DFT results

crystal, symmetry, case, method, remark, result, experiment
α-gallium phosphate, "P3121, #152", -, LDA, doubtful, harmonic mean of the directional hole effective masses 6.872 m_0, -
HfGeO4 (hafnium germanate), "P-4m2, #115", -, SevenNet-l3i5 (machine-learned potential), -, volume 10.8 Å3/atom, HfGeO4 (I41/a): volume = 10.34 Å³/atom (diffraction)
MnCoP, P-62m, +2.4% biaxial strain in the (0001) plane, GGA-PBEsol, -, calculated band gap 0.00 eV, -
GaAlAsSb, "R3m, #160", -, GGA-PBEsol, -, lowest zone-centre optic mode frequency (negative when imaginary) 53.27 cm^-1, -
ScVCl8, "P2, #3", same cell size and shape as ScNbCl8, GGA-PBE, doubtful, harmonic mean of the directional hole effective masses 2.303 m_0, -
Ta2Nb2C3Si, "R3m, #160", +0.75% uniaxial deformation along [0001], LDA, -, lattice parameter a 3.098 Å; c-axis lattice parameter 35.65 Å; crystallographic density D_x 10.28 g/cm^3; average nearest-neighbor distance 2.246 Å; minimum first-shell distance around Si 2.793 Å; first-shell Si bond distance (max.) 3.098 Å, -
CaMg2As2, "P-3m1, #164", -, GGA-PBEsol, -, elastic-constant Debye temperature T_D 384.4 K, -
Y2Sc2AlN5, "R3m, #160", -, SevenNet-l3i5 (machine-learned potential), -, bulk modulus B_0 181 GPa, -
InGa3N4, Pm, -, SCAN, -, electron band mass 0.13 m_0, -
hexagonal close-packed nickel, -, "(11-20) in-plane biaxial strain of -2.4%, no out-of-plane cell relaxation", GGA-PBEsol, -, lowest zone-centre optic mode frequency (negative when imaginary) 154.3 cm^-1, -
V2WTiO8, "Pm, #6", -, GGA-PBE, -, ΔH_f -2.44 eV/atom, -
GaAlN2, "P3m1, #156", "(11-20) in-plane biaxial strain of +2%, no out-of-plane cell relaxation", HSE06@PBE, -, "calculated direct gap E_g,dir 3.775 eV", -
fluorite-type PtGa2, Fm-3m, -, rSCAN, -, electronic density of states near the Fermi level (within about 0.2 eV) 0.354 states/eV per atom; mean carrier speed at the Fermi energy 11.39 10⁵ m/s, -
La2Lu2N3F3, "Pm, #6", -2% biaxial strain parallel to (001), r²SCAN, -, lattice parameter a 5.933 Å; b-axis lattice constant 3.633 Å; c-axis lattice parameter 7.176 Å; crystallographic density D_x 7.810 g/cm^3; average nearest-neighbor distance 2.280 Å; minimum first-shell distance around La 2.276 Å, -
Ca2CdNiO6, "P4/mmm, #123", -, GGA-PBEsol, -, volume 12.3 Å3/atom, -
Ga4AlP3As2, "Cm, #8", -, PET-OMAD-S (machine-learned potential), -, ΔH_f -0.39 eV/atom, -
PbAl2ZrO6, "Imm2, #44", -1.5% biaxial strain parallel to (010), GGA-PBEsol, -, volume 10.4 Å3/atom, -
NdSb (neodymium antimonide), "I4/mmm, #139", -, SevenNet-l3i5 (machine-learned potential), -, volume 32.8 Å3/atom, NdSb (Fm-3m): volume = 31.82 Å³/atom (diffraction)
bracewellite (HCrO2), -, -, GGA-PBEsol, doubtful: it includes the strain energy of another functional's geometry, ΔE (vs. Cmcm phase) -21.25 meV/atom, -
CsCuTiN2, "P-4m2, #115", -, PET-MAD-S 1.6 (machine-learned potential), -, lowest zone-centre optic mode frequency (negative when imaginary) 58.11 cm^-1, -
CdHgS2, "R3m, #160", -, HSE06@PBE, -, calculated band gap 0.98 eV, -
A15 triniobium aluminide, "Pm-3n, #223", -, r²SCAN, -, volume 17.4 Å3/atom, -
TaSi5Ge6, "P-4m2, #115", -, GGA-PBEsol, -, electronic density of states near the Fermi level (within about 0.4 eV) 0.326 states/eV per atom, -
ZrSiC2, "R3m, #160", -, optB88-vdW, -, electron band mass 0.47 m_0, -